DFT results

| formula | symmetry | functional | volume [Å³ per atom] | experimental value |
|---|---|---|---|---|
| hexagonal Au<sub>2</sub>PtMg<sub>3</sub>Y<sub>3</sub> | P-62m | r²SCAN | 22.2 | - |
| CeHg2 | P6/mmm | r²SCAN | 25.0 | volume 24.96 Å³/atom (diffraction) |